CsZr2(PO4)3 (R-3c): theory against experiment

Density
- expt.: 3.75 g/cm³ (single crystal, X-ray density, X-ray diffraction)
- expt.: 3.72 g/cm³ (single crystal, directly measured density)
- calculated, r²SCAN: 3.7 g/cm³
- calculated, r²SCAN+rVV10: 3.74 g/cm³

Volume
- expt.: 14.69 Å³/atom (diffraction)
- calculated, r²SCAN: 14.95 Å³/atom
- calculated, r²SCAN+rVV10: 14.81 Å³/atom